wurtzite SiGe [#186] | SevenNet-0 (machine-learned potential) | c44 30.22 GPa
B1 ZrN, at 10 GPa | DFT-LDA | c44 132.4 GPa | Hill-averaged Poisson ratio 0.263 | longitudinal sound velocity vl (polycrystalline) 8.562 km/s | S-wave velocity of the polycrystalline material 4.856 km/s | Debye temperature ΘD from the average sound velocity 718.3 K; vs lab value: ZrN (B1, Fm-3m) at ambient pressure: Debye temperature 515 K (calorimetric, computed per mole of metal atoms, not per mole of all atoms, low-temperature specific heat); ZrN (Fm-3m) at ambient pressure: C44 138 GPa (295 K, neutron scattering), Poisson's ratio 0.25
TiN, on the lattice of HfN | DFT (PBE) | c44 130.3 GPa | Hill-averaged Poisson ratio 0.160 | longitudinal sound velocity vl (polycrystalline) 7.411 km/s | S-wave velocity of the polycrystalline material 4.715 km/s | Debye temperature ΘD from the average sound velocity 682.6 K; vs lab value: unstrained TiN (Fm-3m): Poisson's ratio 0.25, longitudinal speed of sound 9.4 km/s (Brillouin scattering), transverse speed of sound 5.72 km/s (Brillouin scattering), Debye temperature 650 K; unstrained TiN (cubic, Fm-3m): C44 163 GPa
CdPb2I6 [#156] | SevenNet-l3i5+D3(BJ) (machine-learned potential) | c44 4.07 GPa | Hill-averaged Poisson ratio 0.325